Calculations on Ge₆SSe₂Te₃ (C2/m) with PET-MAD-S 1.6 (machine-learned potential) yield a volume of 24.1 Å³/atom.
Calculations on K2NiF4-type C2S (at 16 GPa) with r2SCAN meta-GGA yield a volume of 9.8 Å³/atom. Measurements on Ca2SiO4 (P21/c) at ambient pressure find a volume of 12.24 Å³/atom (diffraction).
Calculations on FeBr₄ (I4̄2m) with r2SCAN+D3(BJ) yield a volume of 30.2 Å³/atom.
With rVV10, we obtain for GeH₃BCl₅PPb (P2₁/m) (at 1 GPa) a volume of 23.7 Å³/atom.
With HSE06+D3(BJ), we obtain for V2MoTe6 (C2/m) (+0.75% uniaxial strain along [100]) a volume of 22.7 Å³/atom.
With EAM (force field), we obtain for 9R copper a volume of 11.9 Å³/atom. As measured, Cu (Fm-3m) has a volume of 11.81 Å³/atom (diffraction).
With HSE06 hybrid DFT, we obtain for SrPbSnO₄ (Cmcm) a volume of 15.0 Å³/atom.
Calculations on NiAs-type PtSn with PET-OMat-S (machine-learned potential) yield a volume of 20.8 Å³/atom. In experiments on it, the volume is 19.81 Å³/atom (diffraction).
With r2SCAN meta-GGA, we obtain for In₂Ga₂Al₃Sb₇ (R3m) a volume of 30.9 Å³/atom.
With DFT (PBEsol), we obtain for Ba₃SrGe₂O₆ (P3̄m1) a volume of 18.2 Å³/atom.
With rev-vdW-DF2, we obtain for InBi₂Te₄ (R3m) (R3m order with 30% unlike pairs) a volume of 33.5 Å³/atom.
With r2SCAN meta-GGA, we obtain for Ba₂SrIn₃Sn₃H₃ (R3) a volume of 26.2 Å³/atom.